First-principles data

compound; symmetry; system; lab value; method; result
cubic rhenium(VI) oxide; Pm-3m; +1.5% uniaxial strain along [111]; -; MS-B86bl; "DOS within ~0.2 eV of E_F 0.226 states/eV per atom; average Fermi velocity 8.574 10⁵ m/s; energy relative to the unstrained structure 1.784 meV/atom; uniaxial stress (tension positive) 2.977 GPa"
hcp nickel; P6₃/mmc; +1.5% shear strain between [1-100] and [11-20]; unstrained Ni (Fm-3m): ordered moment 0.62 μB (for Ni, neutron scattering); DFT-r2SCAN; "DOS within ~0.2 eV of E_F 1.497 states/eV per atom; average Fermi velocity 2.605 10⁵ m/s; spin polarisation in the vicinity of the Fermi level -80.39 %; highest spin magnetic moment among all atomic sites 0.732 Bohr magnetons; energy relative to the unstrained structure 0.875 meV/atom; shearing stress (τ) 1.772 GPa"